Relaxed structures from a DFT study of Cr on In's site in InSb (F-43m)

They can include metastable forms and reference structures, such as a clean host or a free molecule. Learned potentials proposed many of the starting structures, and made any amorphous part.

A periodic cell (CrIn26Sb27, charge -1, net moment 4 μB), relaxed in HSE06:
54
Lattice="9.7811 0 -9.7811 0 9.7811 -9.7811 9.7811 9.7811 0" pbc="T T T"
In 13.009 13.024 -19.515
In 16.319 16.313 -19.534
Sb 11.322 11.347 -18.011
Sb 18.018 17.942 -18.001
Sb 14.664 14.674 -17.933
In 6.576 9.777 -16.35
In 13.003 9.845 -16.337
In 9.828 13.03 -16.327
In 16.29 13.045 -16.294
In 13.054 16.314 -16.292
In 19.544 16.306 -16.307
Sb 11.421 8.153 -14.689
Sb 8.164 11.42 -14.682
Sb 14.668 11.399 -14.674
Sb 11.416 14.674 -14.678
Sb 17.924 14.677 -14.668
Sb 14.671 17.976 -14.672
In 9.788 9.774 -13.051
In 13.044 6.534 -13.036
In 16.336 9.846 -13.009
In 6.522 13.037 -13.038
In 13.053 13.045 -13.049
In 19.519 13.038 -13.02
In 9.81 16.308 -13.03
In 16.291 16.318 -13.049
In 12.99 19.558 -12.988
Sb 11.419 4.88 -11.418
Sb 8.156 8.15 -11.407
Sb 14.695 8.155 -11.417
Sb 4.878 11.417 -11.397
Sb 11.415 11.411 -11.414
Sb 8.149 14.673 -11.413
Sb 14.675 14.678 -11.412
Sb 18.008 11.365 -11.344
Sb 11.334 17.943 -11.332
In 9.781 6.498 -9.78
In 6.511 9.774 -9.774
In 13.052 9.773 -9.786
In 9.783 13.045 -9.779
In 16.329 13.032 -9.822
In 13.029 16.311 -9.797
Cr 9.768 19.526 -9.793
Sb 11.407 8.149 -8.155
Sb 14.685 11.415 -8.163
Sb 8.144 4.88 -8.142
Sb 4.872 8.155 -8.14
Sb 8.148 11.411 -8.148
Sb 11.417 14.668 -8.144
In 3.265 3.252 -6.517
In 6.524 6.535 -6.518
In 9.776 9.774 -6.509
Sb 4.891 4.891 -4.888
Sb 8.145 8.154 -4.868
Sb 11.398 11.418 -4.878

A periodic cell (CrIn26Sb27, charge +3), relaxed in HSE06:
54
Lattice="9.7811 0 -9.7811 0 9.7811 -9.7811 9.7811 9.7811 0" pbc="T T T"
Sb 11.258 11.264 -18.11
Sb 18.028 18.039 -18.026
Sb 14.665 14.643 -17.935
In 9.788 6.545 -16.31
In 13.004 9.828 -16.337
In 16.31 13.063 -16.303
In 13.041 16.303 -16.293
Sb 11.409 8.153 -14.678
Sb 8.149 11.402 -14.67
Sb 14.67 11.405 -14.672
Sb 11.4 14.64 -14.677
Sb 17.938 14.65 -14.663
Sb 14.667 17.92 -14.665
In 13.04 6.546 -13.041
In 9.771 9.798 -13.042
In 16.334 9.828 -13.003
In 13.033 13.062 -13.031
In 16.296 16.299 -13.04
Sb 11.405 4.902 -11.408
Sb 8.14 8.129 -11.417
Sb 14.677 8.147 -11.41
Sb 4.903 11.411 -11.417
Sb 11.406 11.38 -11.409
Sb 14.674 14.644 -11.398
Sb 8.158 14.66 -11.404
Sb 18.091 11.284 -11.261
Sb 11.324 18.037 -11.305
In 6.549 3.244 -9.753
In 3.261 6.539 -9.75
In 16.313 6.547 -9.782
In 9.775 6.551 -9.779
In 6.524 9.806 -9.79
In 13.039 9.796 -9.773
In 9.783 13.055 -9.782
Cr 9.778 19.486 -9.797
Sb 8.155 11.387 -8.152
Sb 11.402 14.659 -8.152
Sb 8.152 4.898 -8.149
Sb 11.416 8.123 -8.143
Sb 4.895 8.159 -8.145
Sb 14.664 11.398 -8.148
In 9.765 3.239 -6.556
In 6.526 0.015 -6.527
In 3.27 3.283 -6.521
In 6.52 6.545 -6.512
In 9.791 9.802 -6.519
Sb 4.888 4.898 -4.889
Sb 8.152 8.153 -4.884
Sb 11.417 11.406 -4.897
In 3.261 0.031 -3.255
In 6.526 3.289 -3.27
In 0.024 3.249 -3.235
In 9.772 6.545 -3.249
In 3.232 3.252 -0.022

A periodic cell (CrIn26Sb27, charge -2, net moment 5 μB), relaxed in HSE06:
54
Lattice="9.7811 0 -9.7811 0 9.7811 -9.7811 9.7811 9.7811 0" pbc="T T T"
In 12.989 12.991 -19.518
In 16.322 16.331 -19.484
Sb 11.282 11.316 -18.065
Sb 17.96 18.001 -17.958
Sb 14.652 14.644 -17.95
In 12.978 9.865 -16.366
In 9.828 12.991 -16.358
In 16.283 13.044 -16.283
In 13.04 16.273 -16.302
In 19.49 16.331 -16.321
In 16.307 19.519 -16.305
Sb 11.406 8.16 -14.705
Sb 8.138 11.426 -14.686
Sb 14.667 11.376 -14.676
Sb 11.39 14.646 -14.692
Sb 17.948 14.648 -14.656
Sb 14.671 17.91 -14.671
In 9.779 9.786 -13.061
In 13.058 13.044 -13.063
In 13.041 6.564 -13.035
In 16.36 9.871 -12.98
In 19.52 12.999 -12.99
In 6.539 13.07 -13.026
In 9.861 16.333 -13.017
In 16.307 16.277 -13.038
In 13.04 19.518 -13.032
Sb 11.424 4.886 -11.422
Sb 8.152 8.15 -11.41
Sb 14.706 8.164 -11.403
Sb 4.881 11.426 -11.424
Sb 11.412 11.416 -11.414
Sb 14.687 14.647 -11.398
Sb 8.159 14.719 -11.402
Sb 11.39 18 -11.376
Sb 18.048 11.337 -11.29
In 13.027 16.328 -9.851
In 9.783 6.499 -9.779
In 6.503 9.786 -9.781
In 13.061 9.788 -9.776
In 16.349 13.001 -9.82
In 9.783 13.063 -9.779
Cr 9.768 19.441 -9.794
Sb 4.86 8.16 -8.154
Sb 11.407 14.716 -8.155
Sb 8.139 4.886 -8.137
Sb 11.412 8.151 -8.149
Sb 8.15 11.416 -8.147
Sb 14.683 11.427 -8.136
In 3.248 3.287 -6.527
In 6.53 6.565 -6.518
In 9.787 9.787 -6.498
Sb 4.892 4.917 -4.888
Sb 8.16 8.165 -4.851
Sb 11.425 11.424 -4.872

A periodic cell (CrIn26Sb27, charge +3, net moment 2 μB), relaxed in HSE06:
54
Lattice="9.7811 0 -9.7811 0 9.7811 -9.7811 9.7811 9.7811 0" pbc="T T T"
Sb 11.308 11.339 -18.048
Sb 17.957 17.951 -17.959
Sb 14.661 14.635 -17.937
In 13.011 9.837 -16.335
In 16.311 13.056 -16.304
In 13.038 16.296 -16.302
Sb 11.411 8.16 -14.684
Sb 8.143 11.408 -14.671
Sb 14.671 11.401 -14.673
Sb 11.403 14.636 -14.685
Sb 17.94 14.643 -14.661
Sb 14.671 17.906 -14.671
In 6.524 6.514 -13.038
In 13.044 6.559 -13.046
In 9.771 9.804 -13.046
In 16.33 9.836 -13.008
In 13.034 13.056 -13.036
Sb 11.412 4.906 -11.415
Sb 8.144 8.134 -11.418
Sb 14.679 8.154 -11.411
Sb 4.901 11.411 -11.421
Sb 11.407 11.387 -11.409
Sb 14.68 14.641 -11.406
Sb 8.156 14.662 -11.409
Sb 11.396 17.951 -11.373
Sb 18.021 11.361 -11.309
In 3.276 6.521 -9.753
In 9.779 6.548 -9.781
In 6.522 9.806 -9.79
In 13.041 9.803 -9.77
In 9.782 13.059 -9.78
Cr 9.768 19.471 -9.793
In 6.534 3.261 -9.741
Sb 8.157 11.388 -8.152
Sb 8.149 4.905 -8.145
Sb 11.416 8.129 -8.144
Sb 4.888 8.16 -8.147
Sb 14.662 11.406 -8.139
Sb 11.409 14.659 -8.149
In 6.516 0.02 -6.516
In 3.263 3.284 -6.511
In 9.758 3.251 -6.548
In 0.017 6.525 -6.513
In 6.522 6.559 -6.51
In 9.792 9.803 -6.513
Sb 4.89 4.904 -4.891
Sb 8.155 8.155 -4.872
Sb 11.42 11.405 -4.889
In 3.268 0.021 -3.26
In 6.521 3.293 -3.266
In 9.779 6.529 -3.261
In 0.027 3.255 -3.238
In 3.24 3.259 -0.033
In 6.512 6.526 -0.013

A periodic cell (CrIn26Sb27, charge +1, net moment 4 μB), relaxed in HSE06 with forces of up to 0.11 eV/Å left:
54
Lattice="9.7811 0 -9.7811 0 9.7811 -9.7811 9.7811 9.7811 0" pbc="T T T"
In 13.013 13.002 -19.533
Sb 11.367 11.265 -17.972
Sb 17.972 18.017 -17.979
Sb 14.668 14.659 -17.943
In 9.77 6.568 -16.309
In 13.058 9.813 -16.285
In 9.814 13.003 -16.326
In 16.308 13.062 -16.307
Sb 11.42 8.15 -14.664
Sb 8.15 11.415 -14.661
Sb 14.67 11.431 -14.673
Sb 11.405 14.658 -14.675
Sb 17.943 14.659 -14.667
Sb 14.672 17.905 -14.67
In 16.279 9.807 -13.064
In 6.527 6.513 -13.032
In 13.033 6.524 -13.029
In 9.78 9.79 -13.039
In 19.544 13.003 -13.011
In 13.038 13.061 -13.033
Sb 11.407 4.856 -11.402
Sb 8.154 8.139 -11.408
Sb 14.665 8.148 -11.416
Sb 17.969 11.257 -11.375
Sb 4.899 11.414 -11.411
Sb 11.405 11.409 -11.407
Sb 8.156 14.692 -11.409
Sb 14.676 14.658 -11.395
Sb 11.362 18.014 -11.375
In 9.781 6.514 -9.779
In 3.248 6.568 -9.788
In 16.312 6.563 -9.765
In 6.523 9.79 -9.781
In 13.039 9.79 -9.781
In 16.335 13.002 -9.792
In 9.78 13.065 -9.781
Sb 8.161 4.856 -8.151
Sb 11.408 8.14 -8.154
Sb 8.154 11.409 -8.155
Sb 11.404 14.691 -8.153
Sb 4.898 8.15 -8.142
Sb 14.659 11.412 -8.147
In 6.515 0.029 -6.512
In 3.257 3.298 -6.522
In 6.532 6.524 -6.528
In 13.037 6.516 -6.527
In 9.78 9.791 -6.522
Sb 4.891 4.898 -4.888
Sb 8.145 8.147 -4.896
Sb 11.413 11.413 -4.902
In 3.268 0.029 -3.266
In 6.527 3.295 -3.253
In 9.801 6.559 -3.256
Cr 9.779 9.775 -0.005

A periodic cell (CrIn26Sb27, charge +1, net moment 2 μB), relaxed in DD-RSH-CAM:
54
Lattice="9.7811 0 -9.7811 0 9.7811 -9.7811 9.7811 9.7811 0" pbc="T T T"
Sb 11.289 11.325 -18.059
Sb 14.649 14.64 -17.939
Sb 17.906 17.94 -17.897
In 9.785 6.535 -16.279
In 12.995 9.847 -16.348
Sb 11.419 8.171 -14.676
Sb 8.151 11.419 -14.658
Sb 14.667 11.411 -14.675
Sb 11.404 14.641 -14.693
Sb 17.931 14.643 -14.655
Sb 14.67 17.901 -14.671
In 6.532 6.516 -13.027
In 13.057 6.551 -13.048
In 9.779 9.782 -13.038
In 16.337 9.844 -13.006
In 13.033 13.041 -13.039
Sb 11.426 4.906 -11.415
Sb 8.155 8.146 -11.407
Sb 14.684 8.17 -11.411
Sb 4.905 11.418 -11.412
Sb 11.406 11.408 -11.408
Sb 14.685 14.643 -11.409
Sb 8.163 14.696 -11.399
Sb 11.445 17.943 -11.436
Sb 18.024 11.371 -11.319
In 3.279 6.536 -9.77
In 9.782 6.52 -9.78
In 16.291 6.535 -9.768
In 6.525 9.782 -9.783
In 13.037 9.781 -9.781
In 9.779 13.047 -9.783
Cr 9.763 19.416 -9.794
In 6.545 3.252 -9.747
Sb 11.409 8.146 -8.152
Sb 8.154 11.408 -8.155
Sb 11.398 14.689 -8.162
Sb 8.149 4.906 -8.134
Sb 4.888 8.172 -8.141
Sb 14.655 11.411 -8.147
In 9.781 3.229 -6.557
In 6.501 0.029 -6.491
In 3.255 3.294 -6.525
In 13.033 6.512 -6.531
In 6.515 6.551 -6.503
In 9.781 9.781 -6.524
In 6.523 13.041 -6.529
Sb 4.892 4.897 -4.888
Sb 8.151 8.17 -4.876
Sb 11.413 11.413 -4.905
In 3.289 0.031 -3.28
In 9.796 6.534 -3.272
In 0.027 3.253 -3.235
In 6.533 3.295 -3.249
In 3.226 3.232 -0.006

A periodic cell (CrIn26Sb27, charge +1, net moment 4 μB), relaxed in DD-RSH-CAM:
54
Lattice="9.7811 0 -9.7811 0 9.7811 -9.7811 9.7811 9.7811 0" pbc="T T T"
In 12.994 13.004 -19.528
Sb 11.348 11.28 -17.996
Sb 14.653 14.641 -17.948
Sb 17.896 17.98 -17.906
In 9.744 6.562 -16.3
In 13.033 9.842 -16.31
In 9.819 13.004 -16.349
In 16.301 13.062 -16.3
Sb 11.416 8.152 -14.679
Sb 8.152 11.422 -14.662
Sb 14.669 11.414 -14.674
Sb 11.397 14.641 -14.69
Sb 17.947 14.642 -14.653
Sb 14.671 17.897 -14.671
In 6.528 6.514 -13.03
In 13.04 6.547 -13.035
In 9.782 9.791 -13.045
In 16.305 9.841 -13.038
In 19.532 13.005 -12.991
In 13.043 13.062 -13.04
In 9.822 16.336 -13.045
Sb 11.414 4.867 -11.412
Sb 8.154 8.141 -11.408
Sb 14.681 8.152 -11.413
Sb 4.901 11.421 -11.41
Sb 11.408 11.407 -11.408
Sb 14.688 14.642 -11.392
Sb 8.163 14.705 -11.4
Sb 11.437 17.98 -11.445
Sb 17.99 11.275 -11.35
In 9.782 6.516 -9.78
In 3.259 6.563 -9.813
In 6.518 9.791 -9.78
In 13.046 9.793 -9.78
In 16.351 13.006 -9.806
In 9.783 13.068 -9.779
Cr 9.773 19.436 -9.789
In 16.3 6.555 -9.744
Sb 11.408 8.143 -8.153
Sb 8.154 11.407 -8.152
Sb 11.401 14.704 -8.158
Sb 8.152 4.867 -8.146
Sb 4.884 8.152 -8.145
Sb 14.662 11.421 -8.147
In 6.493 0.042 -6.489
In 3.25 3.307 -6.529
In 6.528 6.547 -6.52
In 13.034 6.515 -6.529
In 9.783 9.793 -6.515
Sb 4.893 4.896 -4.888
Sb 8.149 8.153 -4.879
Sb 11.414 11.421 -4.898
In 3.291 0.042 -3.287
In 6.536 3.306 -3.246

A periodic cell (CrIn26Sb27, net moment 3 μB), relaxed in DD-RSH-CAM:
54
Lattice="9.7811 0 -9.7811 0 9.7811 -9.7811 9.7811 9.7811 0" pbc="T T T"
In 13.015 12.999 -19.518
Sb 11.38 11.282 -17.961
Sb 14.668 14.669 -17.945
Sb 17.938 18.017 -17.948
In 9.755 6.571 -16.315
In 13.061 9.807 -16.283
In 9.827 13.001 -16.325
In 16.308 13.061 -16.306
Sb 11.423 8.148 -14.668
Sb 8.158 11.421 -14.662
Sb 14.67 11.44 -14.673
Sb 11.401 14.669 -14.674
Sb 17.947 14.669 -14.668
Sb 14.673 17.912 -14.67
In 16.278 9.805 -13.064
In 6.526 6.512 -13.034
In 13.03 6.51 -13.029
In 9.786 9.777 -13.04
In 19.524 12.999 -13.01
In 13.039 13.062 -13.033
Sb 11.409 4.847 -11.406
Sb 8.159 8.141 -11.405
Sb 14.667 8.147 -11.422
Sb 17.958 11.274 -11.384
Sb 4.9 11.419 -11.403
Sb 11.407 11.417 -11.408
Sb 8.156 14.704 -11.408
Sb 14.677 14.667 -11.392
Sb 11.398 18.015 -11.403
In 9.781 6.493 -9.78
In 3.246 6.57 -9.801
In 16.314 6.565 -9.755
In 6.524 9.777 -9.776
In 13.039 9.777 -9.786
In 16.334 12.998 -9.812
In 9.781 13.063 -9.781
Cr 9.779 19.55 -9.785
Sb 8.157 4.847 -8.15
Sb 11.403 8.141 -8.157
Sb 8.154 11.416 -8.154
Sb 14.66 11.418 -8.156
Sb 11.406 14.703 -8.154
Sb 4.896 8.148 -8.138
In 6.508 0.035 -6.505
In 3.251 3.289 -6.528
In 6.534 6.511 -6.529
In 13.039 6.514 -6.525
In 9.776 9.777 -6.521
Sb 4.891 4.891 -4.889
Sb 8.14 8.148 -4.892
Sb 11.404 11.419 -4.9
In 3.275 0.035 -3.273
In 9.812 6.564 -3.25
In 6.532 3.286 -3.248

A periodic cell (CrIn26Sb27, charge -1, net moment 4 μB), relaxed in DD-RSH-CAM:
54
Lattice="9.7811 0 -9.7811 0 9.7811 -9.7811 9.7811 9.7811 0" pbc="T T T"
In 13.016 13.027 -19.52
In 16.316 16.309 -19.532
Sb 11.335 11.365 -17.999
Sb 18.002 17.933 -17.984
Sb 14.663 14.674 -17.931
In 13.008 9.841 -16.333
In 9.822 13.034 -16.32
In 16.292 13.045 -16.296
In 13.056 16.318 -16.29
In 19.543 16.302 -16.303
In 16.353 19.551 -16.346
Sb 11.42 8.152 -14.688
Sb 8.161 11.419 -14.681
Sb 14.668 11.402 -14.674
Sb 11.419 14.675 -14.679
Sb 17.921 14.678 -14.667
Sb 14.67 17.979 -14.672
In 9.787 9.775 -13.051
In 16.289 16.321 -13.051
In 13.045 6.533 -13.037
In 16.331 9.841 -13.013
In 6.522 13.036 -13.037
In 13.051 13.046 -13.047
In 19.525 13.042 -13.027
In 9.811 16.304 -13.033
In 12.994 19.551 -12.992
Sb 11.42 4.882 -11.418
Sb 8.155 8.149 -11.407
Sb 14.694 8.153 -11.416
Sb 4.879 11.416 -11.401
Sb 11.414 11.41 -11.413
Sb 17.994 11.384 -11.357
Sb 8.149 14.674 -11.414
Sb 14.677 14.678 -11.414
Sb 11.35 17.934 -11.348
In 9.781 6.498 -9.78
In 6.512 9.774 -9.776
In 13.052 9.773 -9.784
In 9.783 13.045 -9.779
In 16.321 13.035 -9.816
In 13.033 16.307 -9.799
Cr 9.767 19.523 -9.794
Sb 11.407 8.148 -8.155
Sb 14.684 11.414 -8.16
Sb 8.143 4.882 -8.141
Sb 4.873 8.154 -8.141
Sb 8.149 11.41 -8.149
Sb 11.417 14.669 -8.143
In 3.265 3.251 -6.517
In 6.523 6.534 -6.517
In 9.778 9.774 -6.509
Sb 4.891 4.89 -4.889
Sb 8.146 8.153 -4.869
Sb 11.402 11.417 -4.879

A periodic cell (CrIn26Sb27, charge +3), relaxed in DD-RSH-CAM:
54
Lattice="9.7811 0 -9.7811 0 9.7811 -9.7811 9.7811 9.7811 0" pbc="T T T"
In 13.019 13.017 -19.559
In 16.326 16.353 -19.519
Sb 18.043 18.043 -18.052
Sb 11.33 11.316 -17.98
Sb 14.653 14.647 -17.924
In 9.743 6.578 -16.322
In 13.015 9.844 -16.314
In 13.03 16.299 -16.291
In 16.329 19.523 -16.33
Sb 11.409 8.136 -14.671
Sb 8.132 11.398 -14.682
Sb 14.658 11.422 -14.663
Sb 11.389 14.639 -14.667
Sb 17.929 14.655 -14.655
Sb 14.683 17.906 -14.682
In 9.768 9.801 -13.057
In 6.513 6.517 -13.022
In 13.036 6.533 -13.04
In 16.302 9.832 -13.02
In 13.011 13.055 -13.016
In 13.033 19.55 -13.024
Sb 11.408 4.868 -11.404
Sb 8.148 8.131 -11.413
Sb 14.665 8.126 -11.404
Sb 4.898 11.411 -11.432
Sb 11.391 11.379 -11.396
Sb 14.663 14.639 -11.392
Sb 8.143 14.681 -11.388
Sb 11.409 17.906 -11.387
Sb 17.946 11.336 -11.343
In 9.785 6.54 -9.788
In 6.518 9.807 -9.802
In 13.05 9.798 -9.775
In 9.779 13.066 -9.785
In 6.532 3.257 -9.746
In 3.271 6.53 -9.734
Sb 8.166 4.886 -8.156
Sb 8.156 11.387 -8.153
Sb 11.412 8.126 -8.145
Sb 4.903 8.164 -8.137
Sb 14.665 11.396 -8.13
Sb 11.382 14.675 -8.139
In 9.78 3.247 -6.543
In 3.262 3.299 -6.522
In 6.535 6.55 -6.521
In 9.801 9.801 -6.515
In 6.539 13.062 -6.533
Sb 4.9 4.898 -4.899
Sb 8.15 8.159 -4.882
Sb 11.428 11.406 -4.891
In 6.534 3.304 -3.264
In 9.774 6.537 -3.255
In 0.002 3.232 -3.229
Cr 9.862 9.788 -0.104

A periodic cell (CrIn26Sb27, charge +3, net moment 2 μB), relaxed in DD-RSH-CAM:
54
Lattice="9.7811 0 -9.7811 0 9.7811 -9.7811 9.7811 9.7811 0" pbc="T T T"
Sb 11.3 11.34 -18.058
Sb 14.672 14.649 -17.937
Sb 17.93 17.92 -17.93
In 12.995 9.866 -16.344
In 16.306 13.055 -16.302
In 13.036 16.292 -16.302
Sb 11.423 8.167 -14.68
Sb 8.153 11.419 -14.667
Sb 14.663 11.407 -14.674
Sb 11.402 14.636 -14.686
Sb 17.935 14.657 -14.669
Sb 14.681 17.903 -14.681
In 9.79 3.265 -13.025
In 6.525 6.512 -13.031
In 13.035 6.55 -13.039
In 9.767 9.798 -13.045
In 16.324 9.861 -13.004
In 13.023 13.051 -13.031
Sb 11.416 4.891 -11.411
Sb 8.145 8.129 -11.413
Sb 14.677 8.157 -11.423
Sb 4.898 11.418 -11.41
Sb 11.4 11.382 -11.404
Sb 14.676 14.643 -11.41
Sb 8.153 14.661 -11.41
Sb 11.467 17.872 -11.426
Sb 17.999 11.397 -11.325
In 13.021 3.258 -9.778
In 9.782 6.538 -9.783
In 6.524 9.805 -9.792
In 13.039 9.794 -9.771
In 9.777 13.056 -9.778
Cr 9.79 19.462 -9.843
In 6.53 3.271 -9.742
In 3.298 6.505 -9.717
Sb 8.151 4.903 -8.135
Sb 11.414 8.122 -8.144
Sb 4.893 8.171 -8.13
Sb 8.153 11.388 -8.148
Sb 14.653 11.412 -8.147
Sb 11.404 14.654 -8.142
In 9.784 3.243 -6.558
In 6.516 0.049 -6.513
In 3.261 3.279 -6.5
In 0.028 6.532 -6.503
In 6.53 6.564 -6.507
In 9.791 9.798 -6.517
Sb 4.889 4.906 -4.89
Sb 8.148 8.166 -4.864
Sb 11.409 11.405 -4.885
In 3.285 0.034 -3.27
In 6.515 3.291 -3.265
In 9.767 6.519 -3.275
In 6.505 6.53 -0.024

A periodic cell (CrIn26Sb27, charge -2, net moment 5 μB), relaxed in DD-RSH-CAM:
54
Lattice="9.7811 0 -9.7811 0 9.7811 -9.7811 9.7811 9.7811 0" pbc="T T T"
In 12.989 12.992 -19.516
In 16.32 16.33 -19.482
Sb 11.282 11.319 -18.066
Sb 14.651 14.643 -17.95
Sb 17.951 17.996 -17.948
In 12.977 9.869 -16.368
In 9.829 12.991 -16.358
In 16.282 13.043 -16.282
In 13.039 16.273 -16.303
In 19.488 16.33 -16.319
In 16.303 19.52 -16.301
Sb 11.408 8.161 -14.708
Sb 8.138 11.428 -14.686
Sb 14.667 11.373 -14.676
Sb 11.39 14.644 -14.692
Sb 17.948 14.646 -14.655
Sb 14.671 17.906 -14.671
In 9.779 9.786 -13.063
In 13.058 13.043 -13.064
In 13.041 6.566 -13.035
In 16.361 9.875 -12.979
In 19.519 13 -12.99
In 6.539 13.071 -13.025
In 9.863 16.332 -13.018
In 16.308 16.277 -13.037
In 13.044 19.519 -13.036
Sb 11.426 4.886 -11.423
Sb 8.153 8.151 -11.409
Sb 14.709 8.164 -11.405
Sb 4.881 11.428 -11.424
Sb 11.412 11.416 -11.414
Sb 14.688 14.646 -11.399
Sb 8.16 14.722 -11.402
Sb 11.4 17.995 -11.385
Sb 18.047 11.342 -11.291
In 13.029 16.326 -9.853
In 9.783 6.497 -9.779
In 6.502 9.786 -9.781
In 13.062 9.788 -9.777
In 16.348 13.002 -9.821
In 9.782 13.064 -9.779
Cr 9.767 19.433 -9.795
Sb 4.858 8.16 -8.152
Sb 11.411 8.152 -8.15
Sb 11.406 14.718 -8.155
Sb 8.138 4.886 -8.135
Sb 8.15 11.415 -8.147
Sb 14.683 11.428 -8.135
In 3.248 3.288 -6.528
In 6.529 6.566 -6.517
In 9.786 9.787 -6.496
Sb 4.892 4.917 -4.888
Sb 11.425 11.426 -4.872
Sb 8.158 8.165 -4.848

A periodic cell (CrIn26Sb27, charge +3, net moment 2 μB), relaxed in DD-RSH-CAM:
54
Lattice="9.7811 0 -9.7811 0 9.7811 -9.7811 9.7811 9.7811 0" pbc="T T T"
Sb 11.292 11.34 -18.067
Sb 14.663 14.635 -17.939
Sb 17.911 17.888 -17.91
In 12.988 9.879 -16.358
In 13.035 16.29 -16.306
Sb 11.42 8.173 -14.691
Sb 8.153 11.418 -14.675
Sb 14.669 11.394 -14.677
Sb 11.401 14.635 -14.687
Sb 17.937 14.642 -14.661
Sb 14.67 17.902 -14.671
In 9.799 3.261 -13.014
In 6.528 6.512 -13.033
In 13.042 6.57 -13.047
In 9.768 9.803 -13.047
In 16.343 9.876 -12.994
In 13.031 13.048 -13.041
Sb 11.42 4.908 -11.417
Sb 8.145 8.134 -11.416
Sb 14.687 8.164 -11.421
Sb 4.9 11.422 -11.413
Sb 11.408 11.385 -11.41
Sb 14.677 14.64 -11.411
Sb 8.159 14.662 -11.413
Sb 11.446 17.894 -11.41
Sb 18.019 11.389 -11.311
In 13.008 3.256 -9.79
In 9.778 6.542 -9.781
In 6.519 9.806 -9.79
In 13.041 9.799 -9.77
In 9.78 13.056 -9.781
Cr 9.756 19.436 -9.8
In 6.537 3.27 -9.748
In 3.295 6.511 -9.733
Sb 8.158 11.387 -8.152
Sb 8.148 4.907 -8.135
Sb 11.416 8.127 -8.146
Sb 4.887 8.171 -8.134
Sb 14.662 11.412 -8.147
Sb 11.409 14.655 -8.148
In 9.784 3.245 -6.563
In 6.512 0.037 -6.509
In 3.265 3.281 -6.507
In 0.028 6.516 -6.496
In 6.525 6.571 -6.505
In 9.79 9.799 -6.511
In 6.527 13.05 -6.523
Sb 4.89 4.908 -4.891
Sb 8.152 8.165 -4.86
Sb 11.412 11.41 -4.887
In 3.276 0.037 -3.262
In 6.521 3.293 -3.268
In 9.78 6.524 -3.272
In 6.498 6.516 -0.025

A periodic cell (CrIn26Sb27, charge +1, net moment 4 μB), relaxed in DD-RSH-CAM:
54
Lattice="9.7811 0 -9.7811 0 9.7811 -9.7811 9.7811 9.7811 0" pbc="T T T"
In 13.008 12.999 -19.515
Sb 11.385 11.275 -17.958
Sb 14.664 14.657 -17.951
Sb 17.923 18.005 -17.926
In 9.747 6.577 -16.311
In 13.061 9.813 -16.283
In 9.832 12.999 -16.334
In 16.307 13.069 -16.305
Sb 11.419 8.143 -14.667
Sb 8.153 11.419 -14.662
Sb 14.671 11.43 -14.672
Sb 11.396 14.656 -14.679
Sb 17.951 14.656 -14.661
Sb 14.672 17.904 -14.671
In 16.279 9.809 -13.064
In 6.528 6.516 -13.031
In 13.024 6.516 -13.023
In 9.783 9.789 -13.042
In 19.52 12.997 -13.004
In 13.039 13.068 -13.034
Sb 11.404 4.837 -11.402
Sb 8.157 8.138 -11.405
Sb 14.666 8.141 -11.418
Sb 17.954 11.27 -11.387
Sb 4.901 11.419 -11.408
Sb 11.408 11.411 -11.408
Sb 8.162 14.711 -11.402
Sb 14.682 14.655 -11.388
Sb 11.418 18.003 -11.42
In 9.781 6.504 -9.779
In 3.248 6.575 -9.81
In 6.52 9.789 -9.778
In 13.043 9.79 -9.782
In 16.34 12.997 -9.818
In 9.781 13.072 -9.781
Cr 9.778 19.531 -9.786
In 16.314 6.573 -9.748
Sb 8.161 4.837 -8.155
Sb 11.405 8.139 -8.156
Sb 8.153 11.411 -8.154
Sb 11.399 14.71 -8.159
Sb 4.896 8.142 -8.142
Sb 14.659 11.418 -8.149
In 6.499 0.039 -6.497
In 3.247 3.305 -6.532
In 6.539 6.516 -6.535
In 13.035 6.518 -6.529
In 9.779 9.79 -6.519
Sb 4.891 4.891 -4.888
Sb 8.144 8.141 -4.894
Sb 11.411 11.418 -4.901
In 3.284 0.038 -3.281
In 9.819 6.571 -3.252
In 6.536 3.302 -3.245
